{"compound": "Hf₂Ta₂S₃Se₅", "space_group": "Pm", "system": "two-dimensional crystal, 2L", "method": "rMS-RPBEl", "electronic DOS in a window of about ±0.2 eV centered on the Fermi energy [states/eV per atom]": 0.381}
{"compound": "HfZrSiGeO₈", "space_group": "I4̄m2", "method": "DFT-PBEsol", "heat of formation [eV/atom]": -2.98}
{"compound": "Ta₃Al₂", "space_group": "P4/mbm", "system": "(100)-oriented surface, d_slab = 10.4 Å", "method": "hybrid DFT (HSE06)", "computed energy band gap [eV]": 0.00}
{"compound": "TiFeSi", "space_group": "Pnma", "system": "neutral iron-on-silicon antisite, 24-atom supercell, elemental reference states", "method": "SevenNet-l3i5 (machine-learned potential)", "defect formation enthalpy ΔH_f [eV]": 2.42}
{"compound": "MoTe₂", "space_group": "P6̄m2", "method": "r2SCAN+rVV10", "electron effective mass [m0]": 0.55}
{"compound": "A15 Fe", "system": "(001)-oriented surface, d_slab = 7.2 Å", "method": "hybrid DFT (HSE06)", "remark": "doubtful: it includes the strain energy of another functional's geometry", "γ_surf [J/m^2]": 2.00, "lab value": "Fe (phase not stated): mean surface energy 1.95 J/m² (crystal-vapour)"}
{"compound": "Pt4AgCu5", "system": "(101) film, about 8 Å thick ({501} on the underlying tetragonal axes)", "method": "hybrid DFT (HSE06)", "computed energy band gap [eV]": 0.00}
{"compound": "MnSnSe₄", "space_group": "C2/m", "system": "two-dimensional crystal, 2L", "method": "r2SCAN+rVV10", "largest on-site spin moment [Bohr magnetons]": 3.409}
{"compound": "Cr3Ir", "space_group": "Pm-3n", "system": "Ta substituting for Cr, 1 in 24", "method": "MS-B86bl", "electronic DOS in a window of about ±0.4 eV centered on the Fermi energy [states/eV per atom]": 1.321}
{"compound": "TaTi3Cu6Ga2", "space_group": "Cm", "method": "DFT (r2SCAN)", "mean nearest-neighbour (NN) distance of titanium for a coordination number of 12 [Å]": 2.710, "mean nearest-neighbour (NN) distance of tantalum for a coordination number of 12 [Å]": 2.715}
{"compound": "AgHgSBr", "space_group": "Pmma", "method": "HISS+SOC", "computed maximum gap around the Fermi energy [eV]": 3.084, "computed energy of the lowest unoccupied state relative to the highest occupied state [eV]": 3.084}
{"compound": "Li₂ZnGeSe₄", "space_group": "Pc", "method": "DD-r2SCANH", "computed maximum gap around the Fermi energy [eV]": 3.409, "computed energy of the lowest unoccupied state relative to the highest occupied state [eV]": 3.409, "lab value": "band gap 2.5 eV (powder, diffuse reflectance)"}
{"compound": "La₄InGa₃O₁₂", "space_group": "P1̄", "method": "TM", "remark": "doubtful: it includes the strain energy of another functional's geometry", "heat of formation [eV/atom]": -2.79}
{"compound": "Ta2WCN2", "space_group": "P3m1", "system": "neutral Ta-on-W antisite, 24-atom cell, from the pure elements", "method": "AM05", "remark": "doubtful: it includes the strain energy of another functional's geometry", "defect formation enthalpy ΔH_f [eV]": -0.90}
{"compound": "SrAuAs", "space_group": "P6̄m2", "system": "(112̄0)-oriented surface, d_slab = 4.4 Å", "method": "hybrid DFT (HSE06)", "remark": "doubtful: it includes the strain energy of another functional's geometry", "γ_surf [J/m^2]": 0.77}
{"compound": "Sc2Co3In", "space_group": "P63/mmc", "method": "DFT (r2SCAN)", "computed energy band gap [eV]": 0.00}